* In3GaTe4 (P3m1), -2% biaxial strain in the (0001) plane: r2SCAN+D3(BJ) calculated smallest direct gap 1.001 eV
* wurtzite CdSe: rev-vdW-DF2 calculated band gap 0.41 eV; vs measured: band gap 1.7 eV (bulk)
* C14 TiMn2, -1.2% biaxial strain in the (0001) plane: PBE density of states within about 0.4 eV of the Fermi level 1.238 states/eV per atom, spin polarisation near the Fermi level 7.90 %, largest spin moment on one atom 0.762 μB, energy relative to the unstrained cell 3.998 meV/atom, mean in-plane stress, positive in tension -4.280 GPa
* KTiHf2O6 (Fm-3m): PBE (remark: without LO-TO splitting) highest zone-center phonon 869 cm⁻¹
* Hf4Ni7Ge6 (Im-3m), +1.6% uniaxial strain along [001], other dimensions held: PBEsol density of states within about 0.4 eV of the Fermi level 0.746 states/eV per atom, energy relative to the unstrained cell 2.630 meV/atom, uniaxial stress, positive in tension 3.947 GPa
* AgVO3 (Fd-3m): PET-MAD-S 1.6+D3(BJ) (machine-learned potential) longitudinal speed of sound in a polycrystal 5.885 km/s, transverse speed of sound in a polycrystal 2.487 km/s, elastic Debye temperature 367.4 K
* CdZrCSe (P3m1): PBE lowest optical phonon at the zone centre (negative if imaginary) 72.89 cm⁻¹
* CsBaSb4 (Pm): PBE shortest distance from Ba to its first shell of neighbours 3.505 Å, longest distance from Ba to its first shell of neighbours 4.316 Å
* Ga2Al3SbAs4 (I-4m2): PET-OMat-S (machine-learned potential) lowest optical phonon at the zone centre (negative if imaginary) 55.51 cm⁻¹
* TiGe (Fm-3m), on the lattice of ZrGe: LDA (remark: without LO-TO splitting) highest zone-center phonon 232 cm⁻¹
* C2Si3 (C2/m): PBEsol mean distance from the C site to its 4 nearest neighbours 1.904 Å
* K (Im-3m): PET-OMat-S (machine-learned potential) volume 72.9 Å³ per atom; vs measured: volume 72.23 Å³/atom (78 K, diffraction)
* CrMnO4 (P2_1/m): PBE+U largest spin moment on one atom 3.114 μB
* Sn2PtS5Se (P3m1), -1% uniaxial strain along [0001]: PBE+D3(BJ) energy relative to the unstrained cell 0.286 meV/atom, uniaxial stress, positive in tension -0.282 GPa
* HfMoSe4 (P4/mmm): PBE+rVV10L density of states within about 0.2 eV of the Fermi level 0.482 states/eV per atom, spin polarisation near the Fermi level -24.98 %, largest spin moment on one atom 1.726 μB
* TiSn3S8 (R-3m): LDA lowest optical phonon at the zone centre (negative if imaginary) -69.48 cm⁻¹
* Ti2NbHfSi4 (Pmmm): PET-OMat-S (machine-learned potential) formation energy -0.45 eV per atom
* Cd2ZnCl6 (C2/m), +1.6% biaxial strain in the (010) plane: HSE06@PBE calculated smallest direct gap 5.040 eV
* stishovite (SiO2) (P42/mnm), +2.4% shear strain between [001] and [100]: HSE06@PBE calculated smallest direct gap 7.144 eV; vs measured: unstrained SiO2 (P42/mnm): optical gap 8.75 eV (single crystal, 290 K, optical absorption threshold)
* TaTiO4 (P-42_1m): PBE (remark: doubtful: it includes the strain energy of another functional's geometry) formation energy -2.93 eV per atom
* HfO2 (P4_2/nmc), +2% biaxial strain in the (110) plane: WC (remark: without LO-TO splitting) highest zone-center phonon 660 cm⁻¹; vs measured: unstrained HfO2 (monoclinic, P21/c): highest zone-centre phonon 774 cm⁻¹ (highest Raman-active mode, Raman spectroscopy)
* β-NaS (P6_3/mmc), +3% biaxial strain in the (11-20) plane, other dimensions held: PBEsol lowest optical phonon at the zone centre (negative if imaginary) 54.99 cm⁻¹
* GeSi3O8 (Immm), +1.5% biaxial strain in the (010) plane: optB88-vdW electron effective mass 0.40 electron masses
* Ni3Pt (Imm2): PBE magnetic moment 0.59 μB per atom; vs measured: Ni0.75Pt0.25 (alloy): saturation moment per atom 0.44 μB